Computed values

| crystal | symmetry | case | theory | calculated band gap [eV] | measured |
|---|---|---|---|---|---|
| CoNi3Ge2Si2 | Pm | +1% uniaxial strain along [001] | WC | 0.00 | - |
| GeSnO4 | P21 | - | DFT (r2SCAN) | 2.87 | - |
| HfTaC2 | R-3m | - | revPBE | 0.00 | - |
| PdCuAuSn | Pmm2 | -3.6% biaxial strain in the (100) plane | RPBE | 0.00 | - |
| SnSiS2Se2 | - | sheet, on the lattice of SnGeS2Se2 | DFT (PBEsol) | 0.22 | - |
| TiO2 | P42/nmc | - | hybrid DFT (HSE06) | 3.99 | TiO2 (anatase, I41/amd): band gap 3.2 eV (bulk) |
| In4Al2P3Sb2As | Cm | - | RPBE | 0.39 | - |
| spinel cadmium chromium sulfide | Fd-3m | - | hybrid DFT (HSE06) | 1.98 | optical gap 1.57 eV (optical absorption edge at room temperature) |
| ordered Sc0.6In0.4N | I4/mmm | +3% biaxial strain in the (001) plane | DFT (PBE) | 0.57 | - |
| LuLaTa2O8 | P2 | - | hybrid DFT (HSE06) | 5.58 | - |
| ordered LaAl1.5In0.5 | Pmm2 | +1% biaxial strain in the (001) plane | DFT (PBE) | 0.00 | - |
| ordered Sn0.5Ge0.5S0.5Se0.5 | Pmc2_1 | - | PW91 | 0.45 | - |